Simulation summary

TaWMo (Fmm2, orthorhombic) by DFT-r2SCAN => magnetic moment 0.00 μB/atom
Ag2Zn(CO3)2 (R-3, rhombohedral) by DFT-HSE06 => calculated minimum direct energy gap 3.58 eV
CuMg2GaS4 (I-42m) by DFT-HSE06 => calculated minimum direct energy gap 3.01 eV, calculated SOC-corrected band gap 3.00 eV
CaCd2P2 (P-3m1, trigonal) by derived from a search for surface states (r²SCAN) (remark: may differ on a face or cut of like energy) => surface band gap as a percentage of the bulk gap at the semi-local level 99 %
K2NiP2 (Cmcm) by r²SCANh => formation energy from the elements -0.61 eV atom⁻¹
Sc2RuZn3 (R-3m, rhombohedral), (21-31) facet by r²SCAN+rVV10 => workfunction 3.68 eV
scheelite SrWO4 (I41/a, tetragonal) by r²SCANh => calculated minimum direct energy gap 5.90 eV, ρ_calc 6.36 g/cm3, E_compound − E_competing phases -123 meV atom⁻¹ [measured: density 6.372 g/cm³ (tetragonal, X-ray)]
Li2PdPt (R3m, rhombohedral) by DFT-r2SCAN => bulk modulus B0 106 GPa
monoclinic HfO2, Y atom occupying a Hf lattice site (Y(Hf)) by r²SCAN, against HSE06's band edges => acceptor ionization energy 0.76 eV, depth of the defect's deepest level from the nearer band edge 0.76 eV, defect emission peak energy 3.86 eV, defect capture barrier Eb (classical) 3.47 eV
Zn2In2O5 (R3m, rhombohedral) by DFT-r2SCAN => ρ_calc 6.30 g/cm3, E_compound − E_competing phases 94 meV atom⁻¹, cohesive energy (E_coh) 4.10 eV atom⁻¹
Sr2Au3Sn (Pmm2, orthorhombic) by r²SCAN+rVV10 => shear modulus 24 GPa, modulus of elasticity in tension 64 GPa
MnPd4 (I4/m, tetragonal) by DFT-r2SCAN => bulk modulus B0 166 GPa
BaSb2S4 (P21/c, monoclinic) by r²SCAN+rVV10 => bulk modulus B0 33 GPa
kesterite Ag2ZnGeS4 by DD-RSH-CAM with spin-orbit coupling => calculated Eg^dir − Eg (DD-RSH-CAM) 0.00 eV
Pb4Se3S (P4/mmm, tetragonal) by HSE06 with spin-orbit coupling => HSE06 direct–fundamental gap difference including SOC 0.00 eV, Eg(HSE06) − Eg(HSE06+SOC) 0.57 eV
Ca5Sb3 (P63/mcm, hexagonal) by r²SCAN+rVV10 => atomic volume 30.5 Å3/atom [measured: volume 31.02 Å³/atom (diffraction)]
CeMn2Ge4O12 (P4/nbm, tetragonal), Li in an interstitial position (Li(i)) by r²SCAN+U => change in cell volume induced by one extra lithium atom 3.5 Å^3, M_tot(host cell + one Li atom) − M_tot(host cell) 0.12 μ_B
3R-CuAlO2 by DFT-HSE06 => magnetic moment 0.00 μB/atom
RbPt2Se3 (R-3m, rhombohedral) by r²SCAN+rVV10 => ρ_calc 7.52 g/cm3, E_compound − E_competing phases -42 meV atom⁻¹, cohesive energy (E_coh) 4.26 eV atom⁻¹
Ag16Be8SnSi7Te32 (I-4) by PBE0 => Eg^PBE0 2.15 eV
Ba2YInTe5 (Cmc21, orthorhombic) by DFT-r2SCAN => ρ_calc 5.54 g/cm3, E_compound − E_competing phases -1 meV atom⁻¹, cohesive energy (E_coh) 4.01 eV atom⁻¹
Ag2CdSiS4 (Pmn21, orthorhombic), Al in an interstitial position (Al(i)) by the study of a defect (r²SCAN, against HSE06's band edges) => defect formation enthalpy at mid-gap EF under the growth conditions most favourable to the defect 3.79 eV, ΔEf of the interstitial (EF at mid-gap, μ of the pure element) 1.47 eV
Co2GaSn (Fm-3m, cubic) by DFT-r2SCAN => atomic volume 13.4 Å3/atom
Sr2Cu6P5 (I4/mmm, tetragonal) by DFT-PBEsol => atomic volume 15.3 Å3/atom [measured: volume 16.06 Å³/atom (293 K, diffraction)]